1. kagome LuMn6Sn6 (space group P6/mmm), spins antiparallel between neighbouring (10-11) planes: PBE volume 18.3 Å³/atom
2. α-quartz silica: PBEsol volume 12.1 Å³/atom; vs experimental value: volume = 12.58 Å³/atom (diffraction)